Calculated properties

When IrO<sub>8</sub>Ti<sub>2</sub>W (Cmm2) (at 10 GPa) is calculated with PBEsol+DMFT, the computed band gap is 0.00 eV.

When Bi2Ir2O7 (Fd-3m) (-1.5% biaxial strain in the (111) plane) is calculated with LDA, the computed band gap is 0.00 eV. Experiment gives unstrained Bi2Ir2O7 (Fd-3m) a band gap of 0 eV (a metal, no gap).

When BaO<sub>6</sub>PbTi<sub>2</sub> (Amm2) (+2.4% axial strain along [010] at fixed cross-section) is calculated with SCAN, the computed band gap is 2.68 eV.

When Ni3Ti-type Pt<sub>3</sub>Ti (+2% biaxial strain in (0001), no Poisson relaxation) is calculated with PBEsol, the computed band gap is 0.00 eV.

When AgMgY<sub>2</sub> (P4mm) is calculated with r²SCAN, the computed band gap is 0.00 eV.

We ran HSE06 on SnV<sub>7</sub> (I4/mmm) and found that its computed band gap is 0.00 eV.

When C<sub>2</sub>H<sub>18</sub>CdN<sub>2</sub>O<sub>12</sub>S<sub>2</sub> (P-1) ((001) in-plane biaxial strain of -0.8%) is calculated with HSE06+D3, the computed band gap is 6.77 eV.

We ran GW (G0W0@r²SCAN) on Ba<sub>4</sub>LiO<sub>12</sub>Ta<sub>3</sub> (Im-3m) and found that its computed band gap is 4.70 eV.

We ran HSE03 on C<sub>2</sub>Pd<sub>5</sub>Pt (C2) and found that its computed band gap is 0.00 eV.

When AsIr<sub>2</sub>S<sub>2</sub>Sb (P2<sub>1</sub>) (sheared by +6.75% between the [100] and [010] axes) is calculated with DSH, the computed band gap is 1.72 eV.

We ran PBEsol on Ag4WO5 (I4/m) (-2% biaxial strain in the (001) plane) and found that its computed band gap is 0.00 eV.

When MoSi<sub>2</sub>W<sub>3</sub> (Fmm2) (uniaxial strain ∥ [100]: -2%) is calculated with r²SCAN, the computed band gap is 0.00 eV.

When GeIr<sub>7</sub> (Fm-3m) is calculated with SCAN+rVV10, the computed band gap is 0.00 eV.

We ran LDA on C<sub>6</sub>H<sub>10</sub>N<sub>2</sub>O<sub>4</sub> (Ibam) and found that its computed band gap is 1.44 eV.

When CdHg<sub>3</sub>MgTe<sub>5</sub> (R3m) (at 6 GPa) is calculated with r²SCAN, the computed band gap is 0.41 eV.

When B8 BaO (-3% biaxial strain in (10-10), no Poisson relaxation) is calculated with LDA, the computed band gap is 2.19 eV. As measured, unstrained BaO (Fm-3m) has a band gap of 4.2 eV (single crystal).